Computed values

Mo2GaC [R3m] was studied in GGA-PBEsol, where its cell volume per atom equals 12.9 Å3/atom.

Within r²SCAN, Ta3V2CN4 [P-6m2] is found to have a cell volume per atom of 10.1 Å3/atom.

F6MoSr [I4/m, no. 87] (uniaxially strained by +2% along [110]) was studied in MACE-MPA-0 (machine-learned potential), where its cell volume per atom equals 22.4 Å3/atom.

Within HSE, marcasite-type ruthenium dinitride (at 3 gigapascals) is found to have a cell volume per atom of 8.7 Å3/atom.

Within r²SCAN+SOC, wolframite-type scandium niobate [P2/c, no. 13] (uniaxially strained by -2% along [001]) is found to have a cell volume per atom of 11.5 Å3/atom.

HgCd4SeTe4 [R3m] (+1.5% biaxial strain in the (0001) plane) was studied in Stillinger-Weber (force field), where its cell volume per atom equals 33.2 Å3/atom.

In the lab, unstrained Sn (I41/amd) shows a volume of 27.05 Å³/atom (diffraction). Within LDA, white tin (tin) ((110) in-plane biaxial strain of -1%) is found to have a cell volume per atom of 26.4 Å3/atom.

AsP5 [Cm, no. 8] was studied in r²SCAN+D3(BJ), where its cell volume per atom equals 20.4 Å3/atom.

As2Ca3MgN6 [P1, no. 1] was studied in PET-OMat-S (machine-learned potential), where its cell volume per atom equals 14.7 Å3/atom.

Within r²SCAN, MgSc2Ga [P4/mmm] is found to have a cell volume per atom of 20.4 Å3/atom.

Cu2Bi2O2SSe [P4mm] (+2.4% uniaxial strain along [001]) was studied in PBEsol+D3(BJ), where its cell volume per atom equals 15.8 Å3/atom.

Within GGA-PBEsol, InN3Sc2 [P-3m1, no. 164] (at 4 gigapascals) is found to have a cell volume per atom of 11.4 Å3/atom.

Al2ClCuSe3 [Cm, no. 8] was studied in GGA-PBEsol, where its cell volume per atom equals 23.5 Å3/atom.

Measurements on TiN (Fm-3m) find a volume of 9.49 Å³/atom (diffraction). Within GGA-PBEsol, TiN (titanium mononitride) [R3m, no. 160] is found to have a cell volume per atom of 9.4 Å3/atom.

ordered GeS0.8Se0.2 [R-3m, no. 166] was studied in LDA, where its cell volume per atom equals 19.0 Å3/atom.

Al3In3NP5 [P3m1, no. 156] (at 1.5 gigapascals) was studied in PET-OMat-S (machine-learned potential), where its cell volume per atom equals 21.4 Å3/atom.

As measured, VRh3 (Pm-3m) has a volume of 13.66 Å³/atom (diffraction). VRh3 [R-3m] was studied in HSE, where its cell volume per atom equals 13.2 Å3/atom.

Within rSCAN, AlGaNP [P3m1, no. 156] (uniaxially strained by -1.5% along [11-20]) is found to have a cell volume per atom of 15.0 Å3/atom.

ordered Rb0.25K0.5Na0.25Br [P2/m, no. 10] ((001) in-plane biaxial strain of +3%) was studied in MACE-MPA-0 (machine-learned potential), where its cell volume per atom equals 37.6 Å3/atom.

Ag2PbS4Zn [I-4, no. 82] ((001) in-plane biaxial strain of -0.5%) was studied in r²SCAN, where its cell volume per atom equals 23.7 Å3/atom.

ordered W0.5Mo0.5S1.5Se0.5 [P3m1, no. 156] (at 1 gigapascals) was studied in rev-vdW-DF2, where its cell volume per atom equals 18.2 Å3/atom.

Within GGA-PBEsol, MgCdGe2P4 [I-4] is found to have a cell volume per atom of 22.0 Å3/atom.

ordered Ag2Si0.5Ge0.5Se0.5S2.5 [Cm, no. 8] was studied in SevenNet-l3i5 (machine-learned potential), where its cell volume per atom equals 23.2 Å3/atom.

Co3IrNb2 [R-3m, no. 166] was studied in HISS, where its cell volume per atom equals 13.3 Å3/atom.